First-principles data

1. 2H-tungsten(IV) selenide, shear strain of +6.75% between the [1-100] and [11-20] directions: r2SCAN+rVV10 energy difference ΔE with respect to the unstrained lattice 23.50 meV per atom, shear stress component 5.365 GPa
2. Zn3Hg2S2Te3 (Imm2), [100] axis strained uniaxially by +2%: GGA-PBEsol average volume per atom 26.8 Å³ per atom
3. AsB3O6 (C2): revTPSS calculated direct band gap 5.168 eV
4. Mo2TiZrN2 (Pm): GGA-PBEsol N(E) within ~0.2 eV of E_F 0.560 states/eV per atom, isotropic shear modulus μ (Hill approximation) 128.0 GPa, VRH Young's modulus 328.9 GPa, Drude ħω_p (rms average over x, y and z) 4.121 eV, direction-averaged ρλ 12.00 10⁻¹⁶ Ω m², Poisson's ratio from the Hill-averaged bulk and shear moduli 0.285
5. SbNS2F6 (C2/m), at 3 GPa: r2SCAN+D3(BJ) a-axis length 9.318 angstrom, b-axis lattice constant 6.038 angstrom, ρ 3.599 g/cm³, mean NN distance 1.769 angstrom, shortest F–neighbor distance in the first coordination shell 1.890 angstrom, maximum first-shell bond length around fluorine 1.891 angstrom [experimental value: SbNS2F6 (C2/m): a = 9.74, b = 6.644, c = 5.334 Å (single crystal, 183.2 K, single-crystal X-ray diffraction, on the paper's own axes)]
6. In4TaHf (P4/mmm), -1% equibiaxial strain in (001): r²SCAN average volume per atom 22.0 Å³ per atom
7. CuTe2S (Cm): GGA-PBEsol N(E) within ~0.2 eV of E_F 0.290 states/eV per atom, average v_F 6.404 10⁵ m/s, Drude ħω_p (rms average over x, y and z) 3.886 eV, direction-averaged ρλ 24.14 10⁻¹⁶ Ω m²
8. YScZnAg (P4mm): HSE06 N(E) within ~0.2 eV of E_F 0.554 states/eV per atom, average v_F 4.211 10⁵ m/s
9. WTiSi (P4/nmm), keeping the TiVSi lattice: r²SCAN calculated E_g 0.00 eV
10. Fe5Pb (P-3m1): PET-OMat-S (machine-learned potential) frequency of the lowest Γ-point optical mode (negative values denote imaginary frequencies) 111.4 cm⁻¹
11. KHBr2 (R-3m): vdW-DF-cx formation energy from the elements -1.29 eV per atom
12. ZnRh2Cu (I-4m2), keeping the IrRh2Zn lattice: GGA-PBEsol N(E) within ~0.2 eV of E_F 1.237 states/eV per atom, average v_F 1.902 10⁵ m/s, spin polarization near E_F -6.81 %, maximum local spin moment 0.263 μB, intraband plasma energy for polarisation parallel to the c axis 3.082 eV, direction-averaged ρλ 11.14 10⁻¹⁶ Ω m²
13. Sc2GeS4 (R-3m): SOGGA11 (remark: doubtful: it includes the strain energy of another functional's geometry) formation energy from the elements -0.70 eV per atom
14. Cu4CaBaSi4 (Cmmm): rMS-RPBEl average volume per atom 17.6 Å³ per atom
15. Rh2O3(II)-type indium sesquioxide, +3% equibiaxial strain in (010): HSE06 calculated E_g 2.23 eV [experimental value: unstrained In2O3 (cubic, Ia-3): band gap = 2.8 eV]
16. Zn4S2SeTe (I-42m): r²SCAN conduction-band effective mass 0.16 mₑ